trigonal Cd3S2Se(11-20) surface (space group P3m1, No. 156), 8.5 Å thick by HSE06@PBE => theoretical bandgap energy 2.34 eV
orthorhombic HfGeTe4 (space group Cmc21, No. 36) by HSE06@PBE => theoretical bandgap energy 0.62 eV; vs measured: optical gap 0.6 eV (assuming an indirect gap, at room temperature, from a Tauc plot of absorption)
Al2NP (space group R3m), (11-20) surface, 3.4 Å film by HSE06 => theoretical bandgap energy 3.56 eV
α-quartz silicon(IV) oxide(0001) surface, 5.5 Å thick by HSE06@PBE => theoretical bandgap energy 5.31 eV; vs measured: bulk SiO2 (quartz, P3121): band gap 9.0 eV (approximate)
2H-SiGe(10-10) surface, 6.8 Å film with H-terminated surfaces by GLLB-SC => theoretical bandgap energy 1.68 eV; vs measured: Si0.5Ge0.5 (alloy, amorphous): optical gap 1.43 eV (film, hydrogenated a-Si,Ge:H, about 50 at.% Ge, magnetron sputtered, Tauc plot)
rhombohedral GeSb2Se4 (space group R3m, No. 160) by HSE06 (remark: doubtful: the step to a band edge, which was taken from another method's bands, may not hold here) => theoretical bandgap energy 0.29 eV
rutile titanium(IV) oxide(100) surface, 9.2 Å thick by HSE06 => theoretical bandgap energy 3.94 eV; vs measured: bulk TiO2 (rutile, P42/mnm): band gap 3.03 eV
wurtzite zinc monoselenide(10-10) surface (space group P63mc, No. 186), 14.0 Å thick by PBEsol => theoretical bandgap energy 1.46 eV; vs measured: bulk ZnSe (wurtzite, P63mc): band gap 2.8 eV (0 K, direct)